Calculated properties

- monoclinic dilithium carbonate in #12: PBE+D4 theoretical lowest direct bandgap 4.709 eV [expt.: Li2CO3 (C2/c): optical gap 7.5 eV (roughly, between 7.1 and 7.6 eV by the onset's assumed shape, at 295 K, by reflection electron energy loss spectroscopy)]
- γ-Ge3N4 in Fd-3m: DFT (PBE) theoretical band-gap energy 1.9 eV
- hexagonal Si3Sb4 in #176: DFT (PBEsol) V/N 31 A^3/atom
- tetragonal SrPbF4 in #129, at the lattice parameters of BaPbF4: PBE+D3(BJ) average distance from each atom to its closest neighbor 2.365 Å, mean bond length between the Sr site and its 4 nearest neighbours 2.530 Å